Task: estimate the GAM result for Ti3Al5 [Cmmm].
Answer: cell volume per atom 15.5 Å^3/atom

Q: What does PBEsol give for Mg2ScAu [F-43m]?
A: The ΘD (elastic) is 299.3 K.

Q: What does r²SCAN give for FrRb3Se2 [P-4m2]?
A: The ε∞ (isotropic average) is 3.241 and the n_avg (long-wavelength limit, mean over directions) is 1.800.

Q: What does r²SCAN give for CsCaP [P4/nmm] (biaxial ε∥ = -0.5%, (001) plane)?
A: The frequency of the lowest Γ-point optical mode (negative values denote imaginary frequencies) is 50.46 cm⁻¹, the ε∞ (isotropic average) is 5.242, the n_avg (long-wavelength limit, mean over directions) is 2.290 and the linear birefringence (e-ray index minus o-ray index) is -0.043.

Task: estimate the GW (G0W0@r²SCAN) result for cesium bismuth bromide (Cs3Bi2Br9) [P-3m1] (biaxial ε∥ = +3%, (0001) plane).
Answer: calculated lowest direct band-gap energy E_dir 4.224 eV
Experiment gives unstrained Cs3Bi2Br9 (layered vacancy-ordered triple perovskite, P-3m1) an optical gap of 2.58 eV (powder, 300 K, diffuse reflectance).

Task: estimate the PET-OMat-S (machine-learned potential) result for LuZnNO [P4/mmm] (remark: without LO-TO splitting).
Answer: maximum zone-center phonon frequency (no LO-TO splitting) 565 cm⁻¹

Q: What does PET-OMat-S (machine-learned potential) give for Al5P3NSb [R3m]?
A: The polycrystalline shear modulus in the Voigt-Reuss-Hill approximation is 29.46 GPa, the Hill Young's modulus EH is 78.27 GPa, the C11 is 104.7 GPa, the C12 is 65.21 GPa, the C13 is 45.05 GPa and the C33 is 170.2 GPa.

Q: What does r²SCAN+rVV10 give for ottemannite tin sesquisulfide (biaxial ε∥ = -1%, (001) plane)?
A: The maximum distance from Sn to its first-shell neighbors is 3.409 angstrom and the strain perpendicular to the (001) plane is 1.134 %.

Q: What does HSEsol give for Lu2N [R-3m]?
A: The C13 is 36.75 GPa, the C33 is 196.0 GPa, the C44 is 29.14 GPa, the Poisson's ratio (Voigt–Reuss–Hill average) is 0.285, the polycrystalline longitudinal sound velocity is 3.944 km s⁻¹ and the polycrystalline shear wave velocity is 2.161 km s⁻¹.

Q: What does r²SCAN give for chalcopyrite copper gallium selenide [I-42d]?
A: The cell volume per atom is 21.8 Å^3/atom.
As measured, it has a volume of 21.76 Å³/atom (293 K, diffraction).

Q: What does r²SCAN give for stannic oxide (SnO2) [Pbca]?
A: The calculated density is 7.627 g/cc, the average nearest-neighbor distance is 2.072 angstrom, the lattice parameter along the a axis is 5.081 angstrom, the unit cell dimension b is 10.00 angstrom, the lattice constant c is 5.164 angstrom and the mean bond length at the Sn site for 7-fold coordination is 2.141 angstrom.
In the lab, SnO2 (tetragonal, P42/mnm) shows a density of 6950 kg/m³ (293 K).

Q: What does PBEsol+SOC give for SrAlO3 [Pm-3m]?
A: The D(E) averaged from about 0.4 eV below to about 0.4 eV above EF is 0.728 states/eV per atom.

Q: What does PBEsol give for hafnium disulphide (HfS2) [C2/m]?
A: The cell volume per atom is 21.7 Å^3/atom.

Task: estimate the LDA result for WTi2C3 [Amm2] (remark: doubtful: it includes the strain energy of another functional's geometry).
Answer: ΔEf -0.14 eV per atom

Task: estimate the PBEsol result for GeN3Cl [P2_1/m].
Answer: ΔEf 0.10 eV per atom

Q: What does r²SCAN give for SrTiSb [I4/mmm] (remark: without LO-TO splitting)?
A: The maximum zone-center phonon frequency (no LO-TO splitting) is 219 cm⁻¹.